Simulation summary

Formula & Space group & System & expt. & Theory & Remark & Volume [Å³/atom] \\
\hline
IrY$_{6}$O$_{12}$ & No. 148 & +4.5% uniaxial strain along [0001] & - & DFT-PBEsol & - & 14 \\
MgZn2F6 & P-31m & - & - & DFT (LDA) & - & 11 \\
Ba2SnOS3 & Immm & - & - & DFT-r2SCAN & - & 24 \\
MgMnCoPt & P-42m & - & - & DFT-r2SCAN & - & 14 \\
Nb$_{2}$Li$_{2}$Se$_{3}$S & No. 156 & - & - & DFT-PBEsol & - & 17 \\
C4H6Cl10Ge4 & P-1 & - & - & HSE06+D3 & - & 21 \\
infinite-layer CoCaO$_{2}$ & No. 123 & at 4 GPa & - & rigid-ion Morse (force field) & doubtful: it relaxed to a cell whose proportions differ from the given one's by over 8% & 12 \\
VW$_{3}$S$_{6}$Te$_{2}$ & No. 44 & - & - & HSE06+D3(BJ) & - & 18 \\
ZrTi2VC4 & C2/m & -3.6% biaxial strain in the (001) plane & - & GFN1-xTB (tight binding) & - & 9 \\
CrAs2 & Cmc21 & - & - & OFR2 & - & 15 \\
WV$_{2}$ZrN$_{2}$ & No. 11 & - & - & DFT-PBEsol & - & 12 \\
Ni$_{2}$PtSi$_{4}$ & No. 166 & - & - & MACE-MPA-0 (machine-learned potential) & - & 14 \\
AgAuCl$_{6}$ & No. 149 & +1.5% biaxial strain in the (0001) plane & - & DFT-PBEsol & - & 23 \\
CuNi$_{2}$Ru$_{3}$ & No. 99 & - & - & PET-OMat-S (machine-learned potential) & - & 13 \\
C6H4F8N2O6 & P-1 & at 2 GPa & C6H4F8N2O6 (P-1) at ambient pressure: volume = 11.69 Å³/atom (293 K, diffraction) & r2SCAN+D3(BJ) & - & 9 \\
Zr$_{4}$MgN$_{5}$ & No. 71 & +1.5% biaxial strain in the (001) plane & - & DFT-r2SCAN & - & 12 \\
AlIn$_{2}$Mn$_{5}$ & No. 139 & - & - & DFT-PBEsol & - & 14 \\
CsKSnF6 & P312 & - & - & DFT-r2SCAN & - & 23 \\
Cl (chlorine) & No. 64 & at 3 GPa & Cl (Cmce) at ambient pressure: volume = 28.35 Å³/atom (100 K, diffraction) & vdW-DF-cx & - & 21 \\
AlCr & No. 221 & - & - & OFR2 & not the ground state & 14 \\
CaAl$_{2}$O$_{4}$ (monocalcium aluminate) & No. 11 & - & CaAl2O4 (P21/c): volume = 12.73 Å³/atom (diffraction) & DFT-PBEsol & - & 10 \\
LaC2 & C2/c & - & LaC2 (I4/mmm): volume = 16.95 Å³/atom (diffraction) & PET-OMat-S (machine-learned potential) & - & 17 \\
Na2ZnSiSe4 & I-42m & - & - & PET-MAD-S 1.6 (machine-learned potential) & - & 26 \\
VCu3 & Pm-3m & - & - & MACE-MPA-0 (machine-learned potential) & - & 13 \\
HfPd$_{6}$Ge$_{4}$ & No. 187 & - & - & DFT-PBEsol & - & 16 \\
Zn3Mg2S4Se & I-4m2 & - & - & SevenNet-l3i5+D3(BJ) (machine-learned potential) & - & 21 \\
AgAlGeO4 & I-4 & -2.4% biaxial strain in the (001) plane & - & DFT-PBEsol & - & 14 \\
BaAs$_{2}$H$_{8}$ & No. 12 & - & - & rev-vdW-DF2 & - & 15 \\
SnCdPb$_{3}$Te$_{5}$ & No. 160 & R3m order with 21% unlike pairs & - & PET-MAD-S 1.6 (machine-learned potential) & - & 33 \\
V3Te4 & C2/m & - & volume = 22.29 Å³/atom (diffraction) & DFT-PBEsol & - & 21 \\
Mg2Hg2STe3 & P3m1 & - & - & DFT-HSE06 & - & 32 \\
CrCuTe$_{2}$ & No. 166 & - & - & DFT-HSE06 & - & 28 \\